Calculated properties

Calculations on rock-salt AgCl in Fm-3m with PET-OMAD-S+D3(BJ) (machine-learned potential) yield a volume per atom of 19.3 Å³ per atom. In experiments on it, the volume is 21.33 Å³/atom (diffraction). Calculations on the (010) surface of Zr2NiZnAl2 in C2/m, monoclinic (film 7.6 angstroms in thickness) with vdW-DF-C09 yield a workfunction of 3.75 eV. With GGA-PBE, we obtain for the (010) surface of ZrTiW2N2 in Amm2, orthorhombic (film 7.0 angstroms in thickness) (remark: doubtful: the cell's symmetry or starting geometry may have kept it from a lower structure) a mean distance to the closest neighbouring atom of 2.088 Å, a film thickness t from the outermost nuclear positions of 6.053 Å and a minimum atomic pair distance r_min of 2.005 Å. With LDA, we obtain for CdCl2-type NiCl2 a computed band gap E_g of 0.53 eV. When NiCl2 (R-3m) is measured, the band gap is 4.7 eV (single crystal, 100 K, photoconductivity). With SevenNet-l3i5 (machine-learned potential), we obtain for Li4Ge4Ta3NbO20 in Pm, monoclinic an enthalpy of formation of -2.29 eV/atom. Calculations on Mg2Pb3SnS6 in P3m1, trigonal with HSE yield a computed maximum gap around the Fermi energy of 0.482 eV and a computed ε(lowest unoccupied) − ε(highest occupied) of 0.482 eV. Calculations on the (0001) surface of α-Ti in P63/mmc (11.5 Å film) with GGA-PBE yield an electronic density of states near the Fermi level (within about 0.2 eV) of 1.539 states/eV per atom. Calculations on the (100) surface of Bi2O2Se in I4/mmm (3.9 Å film) with GGA-PBE yield a computed lowest direct bandgap of 1.406 eV. Calculations on the (110) surface of CsCl-type LiAg in Pm-3m, cubic (film 4.4 angstroms in thickness) with r²SCAN yield a workfunction of 3.33 eV. Calculations on ilmenite-type LiNbO3 in R-3 with GGA-PBEsol (remark: doubtful: it includes the strain energy of another functional's geometry) yield an enthalpy of formation of -2.62 eV/atom. Measurements on LiNbO3 (hexagonal, R3c) find a formation enthalpy of -1365.2 kJ/mol (298 K). Calculations on the (100) surface of VWN2 in Imm2, orthorhombic (film 8.4 angstroms in thickness) with r²SCAN yield a specific surface energy of 2.77 J m⁻². Calculations on a substitutional Si impurity at the Sn site (SiSn) in chalcopyrite BeSnAs2 (1 of 8 replaced) with revPBE yield a computed maximum gap around the Fermi energy of 0.768 eV and a computed ε(lowest unoccupied) − ε(highest occupied) of 0.768 eV. Calculations on a (110)-cut slab of MoNiSi (approximately 10 Å thick, indexed in the ordered unit cell, with V on the outermost Mo sites) with GGA-PBE yield a net magnetization of 0.36 μ_B/atom. Calculations on a substitutional Na impurity at the Li site (NaLi) (next to 5 Li and 4 N) in Li16Nb2N8O in R-3, rhombohedral (1 of 16 replaced) with GGA-PBE yield a unit cell dimension a of 6.009 Å, a c lattice constant of 25.82 Å, an average nearest-neighbor distance at the 9-coordinate dopant site of 2.463 Å and an atomic volume change ΔΩ/Ω_0 of 4.099 %. Calculations on a neutral O vacancy (VO) (site 7 of 8) in MgCdZn2O4 in P3m1, trigonal (48 atoms/cell) with GGA-PBE yield an average outward displacement of the defect's nearest neighbors of -0.186 Å and a maximum displacement of a host atom from its unrelaxed position of 0.332 Å. With PET-OMAD-S (machine-learned potential), we obtain for BiSbSeTe2 in C2/m, monoclinic (remark: doubtful: it includes the strain energy of another functional's geometry) an enthalpy of formation of -0.24 eV/atom. Calculations on the (010) surface of Mg3Cu5 in Amm2, orthorhombic (film 6.0 angstroms in thickness) with GGA-PBE (remark: doubtful: it includes the strain energy of another functional's geometry) yield a specific surface energy of 1.17 J m⁻². Calculations on AlTaO4 in Pbcn with SevenNet-0 (machine-learned potential) yield a volume per atom of 10.3 Å³ per atom. In the lab, it shows a volume of 10.06 Å³/atom (diffraction). With LDA, we obtain for a substitutional P impurity at the Se site (PSe) in 1T-TaSe2 (25% P doping, -3% biaxial strain in the (0001) plane) an electronic density of states near the Fermi level (within about 0.4 eV) of 0.430 states/eV per atom. With revPBE, we obtain for the (100) surface of NbTiO4 in I-4m2 (5.9 Å film) a net magnetization of 0.04 μ_B/atom. Calculations on Zn substituting for Ni in Ni in Fm-3m (1 in 27) with GGA-PBEsol yield an electronic density of states near the Fermi level (within about 0.4 eV) of 1.529 states/eV per atom, a spin polarization near E_F of -64.64 %, a total spin magnetic moment of the cell of 15.72 μB and a largest single-site spin moment (m_max) of 0.678 μB. With r²SCAN, we obtain for a substitutional Zn impurity at the Ga site (ZnGa) in ScInGaN3 in P3m1, trigonal (1 of 4 replaced) (remark: doubtful: it includes the strain energy of another functional's geometry) a substitution energy E_sub of 1.58 eV. Calculations on the (100) surface of SrBiO2I in Cmcm, orthorhombic (film 11.7 angstroms in thickness) with PBE+D3(BJ) yield an electron affinity (EA) of 4.33 eV. Calculations on a 2D sheet of Bi5SbTe9 in Cm, monoclinic (1 layer thick) with PBE0@PBE yield a computed lowest direct bandgap of 2.220 eV. Calculations on SnPb5O8 in P4_22_12, tetragonal with GGA-PBE yield a computed band gap E_g of 1.36 eV. With MACE-MPA-0 (machine-learned potential), we obtain for Ti2TaNbO8 in Immm, orthorhombic a K_0 of 196 GPa. Calculations on the (111) surface of bcc Fe (film 6.5 angstroms in thickness) with EAM (force field) yield a specific surface energy of 2.00 J m⁻². Experiment gives Fe (bcc, Im-3m) a mean surface energy of 2.1 J/m². With r²SCAN, we obtain for Co4Al3Ga in Im-3m, cubic an electronic density of states near the Fermi level (within about 0.4 eV) of 0.399 states/eV per atom, a Hill shear modulus of 126.0 GPa, a modulus of elasticity (Hill average) of 312.4 GPa, a highest zone-center phonon frequency of the computed cell of 397.7 cm-1, a ΔE_mix vs. Pm-3m CoGa and Pm-3m CoAl of -0.987 meV atom⁻¹ and a Hill-averaged Poisson ratio of 0.240. Calculations on a 2D sheet of MoSeTe in P6_3mc, hexagonal (2-layer slab) with LDA+SOC (remark: doubtful) yield a valence band maximum below the vacuum level of 4.40 eV. Calculations on a 2D sheet of GaSe in P-6m2, hexagonal (2-layer slab) with PBE+D3(BJ) yield a computed band gap E_g of 1.48 eV. Experimentally, GaSe (P-6m2) has an optical gap of 2.4 eV (film, 2 layers, photoluminescence). Calculations on BaSO3 in P2_1/m, monoclinic with GGA-PBEsol yield a volume per atom of 15.9 Å³ per atom. Calculations on Cd2Zn5STe6 in R3m, rhombohedral with GGA-PBE yield a unit cell dimension a of 4.383 Å and a c lattice constant of 75.57 Å.